First-principles data

formula & symmetry & case & method & theoretical band gap [eV] & observed \\
\hline
W6Mo3Cr3C7N5 & No. 1 & +0.5% equibiaxial strain in (001) & DFT-HSE06 & 0.0 & - \\
C9H5N & No. 2 & pressure: 2 GPa & rVV10 & 2.7 & - \\
Sr3Sc4O9 & R3 & - & HLE16 & 4.1 & - \\
CdZnS2 & No. 115 & +0.8% equibiaxial strain in (110) & HSE06@PBE & 2.4 & - \\
NaNbWO6 & No. 113 & +1% equibiaxial strain in (001) & DFT-HSE06 & 3.9 & - \\
Rb2CuBr7 & No. 139 & - & DFT-HSE06 & 1.3 & - \\
Mg12Zn2In3Ga & No. 174 & +2% equibiaxial strain in (10-10) & rMS-RPBEl & 0.0 & - \\
CdPb4Se5 & No. 139 & - & HSEsol & 0.8 & - \\
Ti4MoGeSi2 & No. 44 & -2.4% equibiaxial strain in (001) & DFT-PBEsol & 0.0 & - \\
LiSr4TaNb2O12 & No. 139 & - & MS1 & 2.9 & - \\
β-InSe & - & sheared by +3.6% between the [1-100] and [11-20] axes & HSE06+D3 & 1.3 & InSe (P63/mmc): band gap 1.34 eV (as the energy of the lowest free exciton, at 17 K, by optical absorption, on a single crystal) \\
Sr2Ca2SiGe & No. 74 & - & DFT-HSE06 & 0.8 & - \\